compound	lab value	method	a-axis length [Å]
Cs2AgInCl6 double perovskite	a = 10.469 Å (213 K, diffraction)	r2SCAN+rVV10	10.423